Computed values

When LaRu₂GeAs (I4mm) is calculated with r²SCAN, the magnetic moment is 0.00 μB per atom.
When KTa(PO₄)₂ (C2/c) is calculated with r²SCAN, the magnetic moment is 0.00 μB per atom.
We ran PBEsol, at 300 K with vibrations on Ca₂OsH₆ (Fm-3m) and found that its atomic volume at 300 K with phonon contributions (PBEsol) is 10.52 Å³ per atom.
In experiments on GeS (Pnma), the cohesive energy is 715 kJ/mol (heats of formation). In experiments on GeS (amorphous), the density is 3.31 g/cm³ (red-brown form, specific gravity). We ran r²SCAN on GeS (P6₃mc) and found that its crystal density is 2.98 g/cm³, its decomposition energy (negative if stable) is 107 meV/atom and its cohesive energy is 3.61 eV/atom.
When LaB3O6 (C2/c) is measured, the volume is 10.53 Å³/atom (diffraction). When α-LaB₃O₆ (compare: structure) is calculated with GGA-PBE, the DFT-PBE atomic volume is 10.83 Å³ per atom and the formation energy (DFT-PBE) is -2.754 eV/atom.
When CaMgPb₂ (P4/mmm) is calculated with r²SCAN, the cell volume per atom is 27.4 Å³ per atom.
When Ga₇Si₂P₇ (Pmm2) is calculated with r²SCAN, averaged at 300 K, the direction-averaged hole mass is 0.39 m_e.
We ran r²SCAN on NaSb (P2₁/c) and found that its magnetic moment is 0.00 μB per atom.
When Li₃MoO₄ (Pc) is calculated with r²SCAN+U, the max. atomic moment is 0.47 μB, the spontaneous magnetization is 0.16 T and the FM stabilisation energy against the most favourable competing order is 1 meV per magnetic atom.
When CdZn(OH)₄ (P-3m1) is calculated with r²SCAN+rVV10, the conduction-band density of states effective mass is 0.35 m_e, the effective electron mass mn* in the direction of lowest mass is 0.31 m_e, the electron effective mass in the heaviest direction is 0.46 m_e, the energy separation to the next conduction band at the CBM is 2.80 eV, the density of states effective mass of holes mdh is 4.91 m_e and the effective hole mass mh* along the direction of smallest mass is 1.06 m_e.
We ran PBEsol with the coupling to phonons on Ra₃Pd₂PtHg₃ (P-62m) and found that its electronic specific heat coefficient γ is 9.55 mJ/(mol K²).
When Zr₃O₄F₄ (P-6) is calculated with r²SCAN, the cell volume per atom is 13.9 Å³ per atom.
When YP5 (P21/m) is calculated with r²SCAN, the crystal density is 3.30 g/cm³ and the cohesive energy is 4.16 eV/atom.
We ran r²SCAN on MgPtAl₂ (Cmcm) and found that its flat-surface absorptance averaged over the solar spectrum is 33 %, its negative of the ratio of the real to the imaginary part of the permittivity at 532 nm is 0.10, its reflectivity at 532 nm is 51 %, its daylight transmittance at a film thickness of 10 nm is 39 % and its ΔR between polarizations at 532 nm is 16 points.
When Bi₄Re₂O₁₃ (P2₁) is calculated with r²SCAN+rVV10, the cell volume per atom is 15.8 Å³ per atom.
We ran r²SCAN, of the electrons alone, at long wavelengths on CsNaHfF6 (P63mc) and found that its optical anisotropy Δn is 0.002 and its refractive index n is 1.394.
We ran rev-vdW-DF2 on HfTe₃ (Pmmn) and found that its magnetic moment is 0.00 μB per atom.
When RaSr4 (I4/m) is calculated with PBEsol with the coupling to phonons, the electronic specific heat coefficient γ is 13.36 mJ/(mol K²).
When Zr₂TiGeO₈ (I-4) is calculated with r²SCAN (remark: without LO-TO splitting), the maximum zone-center phonon frequency (no LO-TO splitting) is 789 cm^-1.
In the lab, SrNbO3 (Pnma) shows a volume of 13.07 Å³/atom (diffraction). We ran r²SCAN on orthorhombic perovskite SrNbO₃ and found that its cell volume per atom is 13.1 Å³ per atom.
We ran HSE on CaGa₂Te₄ (P-42m) and found that its computed energy band gap is 1.31 eV.
When Cs₃KTe₂ (Cmcm) (element: Cs) is calculated with GGA-PBEsol, the minimum PBEsol frequency across phonons at cell-doubling wavevectors and optical phonons at the Brillouin-zone center is -11 cm^-1.
We ran GGA-PBE on TaIrGe (F-43m) and found that its magnetic moment is 0.00 μB per atom.
When RaPdO₂ (Cmcm) is calculated with HSE, the computed minimum direct energy gap is 3.50 eV.
When H₃SI (R3m) is calculated with r²SCAN+D4, the magnetic moment is 0.00 μB per atom.
We ran HSE on KZnHF₂ (P4/mmm) and found that its computed minimum direct energy gap is 5.12 eV.
We ran r²SCAN on ScPd₃B (Pm-3m) and found that its crystal density is 8.41 g/cm³, its decomposition energy (negative if stable) is 196 meV/atom, its cohesive energy is 5.04 eV/atom and its D(EF) is 0.57 per eV per atom.
When ZB GaAs is calculated with a fit to the RPA's screening (on r²SCAN's bands), the inverse screening length μ is 1.20 Å⁻¹.
When NaMgPO4 (Pnma) is calculated with r²SCAN+rVV10, the computed minimum direct energy gap is 5.75 eV.
When ZrBr2Cl2 (Cmmm) is calculated with HSE06+D3, the cell volume per atom is 28.2 Å³ per atom.
When AgC₄N₃ (Ima2) is calculated with r²SCAN, the E_f is 0.50 eV/atom.
When Li₂TiTeO₆ (Pnn2) is calculated with r²SCAN, the E_f is -2.19 eV/atom.